Computed values

Formula  Space group  Functional  r2SCAN-calculated ε_inf  experiment
Ca₃Bi₂Ge₃O₁₂  Ia3̄d  r2SCAN  4.09  -
AsTeS₂  P1  r2SCAN  5.94  -
AgZn3InS5  C2221  r2SCAN  5.91  -
2H-copper aluminum dioxide  -  r2SCAN  5.25  CuAlO2 (R-3m): electronic permittivity 3.6 (single crystal, along c, refractive index from interference fringes)
Cd5SeS4  R3m  r2SCAN  5.70  -
monoclinic Y₂MoO₆  -  r2SCAN  4.37  -
LiCu₂SbS₄  I4̄2m  r2SCAN  10.15  -
ScIn₃S₆ (scandium indium sulfide)  R3̄  r2SCAN  7.71  -
ilmenite-type magnesium metagermanate  -  r2SCAN  3.43  -
TmAgS₂ (thulium silver sulfide)  I4₁md  r2SCAN  6.85  -
CdRh₂O₄ (cadmium rhodium oxide)  Pnma  r2SCAN  9.37  -
chalcopyrite ZnSiAs2  I-42d  r2SCAN  10.92  electronic permittivity 10.308 (in the basal plane)
ScSbTe3  Pnma  r2SCAN  12.83  -
Ag₂In₂SiS₆  Cc  r2SCAN  5.85  -
kukharenkoite-(La) (Ba₂La(CO₃)₃F)  -  r2SCAN  2.93  -
Ga₂MoO₆ (gallium molybdenum oxide)  P4₂/mnm  r2SCAN  5.99  -
orthorhombic silicon diarsenide  -  r2SCAN  9.98  -
ScAlCO  R3̄m  r2SCAN  7.82  -
Ba3ZnNb2O9  P-3m1  r2SCAN  4.72  -
HgZnO2  R-3m  r2SCAN  6.13  -
MgCdO₂ (magnesium cadmium oxide)  I4̄2d  r2SCAN  3.88  -
CuZn₂InSe₄ (copper zinc indium selenide)  I4̄2m  r2SCAN  8.03  -
Cu₂CrSe₄ (copper chromium selenide)  P4̄2m  r2SCAN  9.44  -
wurtz-stannite CZSiS  -  r2SCAN  6.65  -